{"formula": "LaPd2F11", "sg": "I4/mcm", "xc": "r²SCAN", "pressure derivative of the band gap [meV/GPa]": 6.8, "calculated ∂Eg/∂(ln V) [eV]": -0.52, "calculated volume deformation potential of the minimum direct band gap [eV]": -0.71, "bulk modulus [GPa]": 76.5}
{"formula": "Sr3CaMnO6", "sg": "R-3c", "xc": "r2SCAN+U", "pressure derivative of the band gap [meV/GPa]": 32.0, "calculated ∂Eg/∂(ln V) [eV]": -3.62, "calculated volume deformation potential of the minimum direct band gap [eV]": -2.89, "logarithmic derivative of the magnetic moment with respect to volume": 0.35, "bulk modulus [GPa]": 113}
{"formula": "C₉H₁₄Br₂O₂", "sg": "P1̄, no. 2", "xc": "r2SCAN+rVV10", "pressure derivative of the band gap [meV/GPa]": -4.4, "calculated ∂Eg/∂(ln V) [eV]": 0.05, "calculated volume deformation potential of the minimum direct band gap [eV]": 0.10, "bulk modulus [GPa]": 11.4}
{"formula": "Sr₃Sc₂O₅Br₂", "sg": "I4/mmm, no. 139", "xc": "r2SCAN+rVV10", "pressure derivative of the band gap [meV/GPa]": 17.5, "calculated ∂Eg/∂(ln V) [eV]": -0.94, "calculated volume deformation potential of the minimum direct band gap [eV]": -0.36, "bulk modulus [GPa]": 53.3}
{"formula": "YCdInCl₆", "sg": "P3̄1c, no. 163", "xc": "r2SCAN+rVV10", "pressure derivative of the band gap [meV/GPa]": -310, "calculated ∂Eg/∂(ln V) [eV]": 5.24, "calculated volume deformation potential of the minimum direct band gap [eV]": 5.24, "bulk modulus [GPa]": 16.9}
{"formula": "SrCa3La2Sb2O12", "sg": "P1", "xc": "r²SCAN", "pressure derivative of the band gap [meV/GPa]": 60.4, "calculated ∂Eg/∂(ln V) [eV]": -8.05, "calculated volume deformation potential of the minimum direct band gap [eV]": -8.13, "bulk modulus [GPa]": 133}
{"formula": "Ba4B2ON4", "sg": "Cmce", "xc": "r²SCAN", "pressure derivative of the band gap [meV/GPa]": 14.3, "calculated ∂Eg/∂(ln V) [eV]": -0.84, "calculated volume deformation potential of the minimum direct band gap [eV]": -1.42, "bulk modulus [GPa]": 58.7}
{"formula": "CuAlTeS", "sg": "I2₁2₁2₁, no. 24", "xc": "r²SCAN", "pressure derivative of the band gap [meV/GPa]": 15.6, "calculated ∂Eg/∂(ln V) [eV]": -1.05, "calculated volume deformation potential of the minimum direct band gap [eV]": -1.05, "bulk modulus [GPa]": 67.3}
{"formula": "reedmergnerite (NaSi₃BO₈)", "experiment": "bulk modulus 68.7 GPa (triclinic feldspar, B ordered in T1o, high-pressure powder X-ray diffraction)", "xc": "r²SCAN", "pressure derivative of the band gap [meV/GPa]": 89.4, "calculated ∂Eg/∂(ln V) [eV]": -6.30, "calculated volume deformation potential of the minimum direct band gap [eV]": -6.60, "bulk modulus [GPa]": 70.4}
{"formula": "Mg2Cr3VS8", "sg": "R-3m", "xc": "r²SCAN", "pressure derivative of the band gap [meV/GPa]": -15.9, "calculated ∂Eg/∂(ln V) [eV]": 1.39, "calculated volume deformation potential of the minimum direct band gap [eV]": 1.16, "logarithmic derivative of the magnetic moment with respect to volume": 0.34, "bulk modulus [GPa]": 87.4}
{"formula": "RbBaPO4", "sg": "Pnma", "xc": "r²SCAN", "pressure derivative of the band gap [meV/GPa]": 109, "calculated ∂Eg/∂(ln V) [eV]": -6.46, "calculated volume deformation potential of the minimum direct band gap [eV]": -6.46, "bulk modulus [GPa]": 59.2}
{"formula": "nadorite (PbSbO₂Cl)", "xc": "r²SCAN", "pressure derivative of the band gap [meV/GPa]": -28.6, "calculated ∂Eg/∂(ln V) [eV]": 1.46, "calculated volume deformation potential of the minimum direct band gap [eV]": 1.46, "bulk modulus [GPa]": 51.3}
{"formula": "Ag₂Sn₃Se₄", "sg": "C2/m, no. 12", "xc": "r2SCAN+rVV10", "pressure derivative of the band gap [meV/GPa]": -101, "calculated ∂Eg/∂(ln V) [eV]": 4.09, "calculated volume deformation potential of the minimum direct band gap [eV]": 3.42, "bulk modulus [GPa]": 40.3}
{"formula": "BaWTeO5F2", "sg": "P21/c", "xc": "r²SCAN", "pressure derivative of the band gap [meV/GPa]": -65.6, "calculated ∂Eg/∂(ln V) [eV]": 2.66, "calculated volume deformation potential of the minimum direct band gap [eV]": 2.66, "bulk modulus [GPa]": 40.6}
{"formula": "K₂ZrSi₃O₉", "sg": "P6₃/m, no. 176", "xc": "r²SCAN", "pressure derivative of the band gap [meV/GPa]": 83.5, "calculated ∂Eg/∂(ln V) [eV]": -5.61, "calculated volume deformation potential of the minimum direct band gap [eV]": -4.56, "bulk modulus [GPa]": 67.3}
{"formula": "Pr2MoB2O9", "sg": "P-1", "xc": "r²SCAN", "remark": "4f levels left out", "pressure derivative of the band gap [meV/GPa]": -55.3, "calculated ∂Eg/∂(ln V) [eV]": 4.65, "bulk modulus [GPa]": 84.0}